Calculated properties

alpha-Ga by PET-OMat-S (machine-learned potential) → volume 20.3 Å³/atom; vs experiment: volume 19.59 Å³/atom (diffraction)
L12 PbPt3 in Pm-3m, no. 221 by PET-OMat-S (machine-learned potential) → volume 17.6 Å³/atom; vs experiment: volume 16.71 Å³/atom (diffraction)